Calculations on yttrium zinc arsenide (YZnAs2) [P4/nmm] with DFT-r2SCAN yield an average volume per atom of 20.1 Å³ per atom. With DFT-r2SCAN, we obtain for K2Na3La3O7 [R3m] an average volume per atom of 17.2 Å³ per atom. With DFT-r2SCAN, we obtain for osmium boride (Os4B5) [P-6m2] an average volume per atom of 9.9 Å³ per atom. Calculations on CaGeN2 [I-42d] with DFT-r2SCAN yield an average volume per atom of 13.1 Å³ per atom. Calculations on manganese platinum germanide (MnPtGe) [Pnma] with DFT-r2SCAN yield an average volume per atom of 16.2 Å³ per atom. With r2SCAN+rVV10, we obtain for Ge3S4F4 [P-4] an average volume per atom of 19.4 Å³ per atom. With DFT-r2SCAN, we obtain for SrB4O7 [Pmn21] an average volume per atom of 8.4 Å³ per atom. When SrB4O7 (Pmn21) is measured, the volume is 8.37 Å³/atom (diffraction). With DFT-r2SCAN, we obtain for malayaite (CaSnSiO5) an average volume per atom of 12.2 Å³ per atom. In the lab, CaSnSiO5 (C2/c) shows a volume of 12.17 Å³/atom (diffraction). Calculations on Rh2GeSb [P21/c] with DFT-r2SCAN yield an average volume per atom of 16.9 Å³ per atom. With DFT-PBE, we obtain for Pt2Be [Fm-3m] an average volume per atom of 13.9 Å³ per atom. With DFT-r2SCAN, we obtain for barium samarium oxide (Ba3Sm4O9) [R3] an average volume per atom of 18.3 Å³ per atom. Calculations on tantalum arsenide (Ta2As) [P4/nmm] with DFT-r2SCAN yield an average volume per atom of 17.8 Å³ per atom. Calculations on thallium calcium iodide (TlCaI3) [C2/m] with DFT-r2SCAN yield an average volume per atom of 45.4 Å³ per atom. Calculations on titanium tungsten aluminum carbide (Ti2W4Al2C5) [P-6m2] with DFT-PBEsol yield an average volume per atom of 11.6 Å³ per atom. With r2SCAN+rVV10, we obtain for monazite-type BiPO4 an average volume per atom of 12.2 Å³ per atom. In the lab, BiPO4 (P21/m) shows a volume of 13.44 Å³/atom (diffraction). Calculations on CdGa2Se2S2 [R-3m] with HSE06+D3 yield an average volume per atom of 22.7 Å³ per atom. Calculations on lead gallium fluoride (PbGaF7) [Imma] with DFT-r2SCAN yield an average volume per atom of 15.8 Å³ per atom. With DFT-r2SCAN, we obtain for potassium iridium antimonide (KIr2Sb2) [I4/mmm] an average volume per atom of 25.4 Å³ per atom. Calculations on cesium palladium antimonide (CsPd4Sb4) [P2/m] with r2SCAN+rVV10 yield an average volume per atom of 32.4 Å³ per atom. Calculations on ZrGaSn intermetallic [I4/mmm] with DFT-r2SCAN yield an average volume per atom of 21.3 Å³ per atom. With DFT-r2SCAN, we obtain for titanium gold carbide (Ti2Au2C) [P-3m1] an average volume per atom of 14.7 Å³ per atom. With r2SCAN+rVV10, we obtain for NaCaYCl6 [R3] an average volume per atom of 27.6 Å³ per atom. Calculations on NiAl3 intermetallic [Pnma] with DFT-r2SCAN yield an average volume per atom of 14.3 Å³ per atom. With DFT-r2SCAN, we obtain for Sr2TmTaO6 [P21/c] an average volume per atom of 13.8 Å³ per atom. Experiment gives it a volume of 13.90 Å³/atom (diffraction).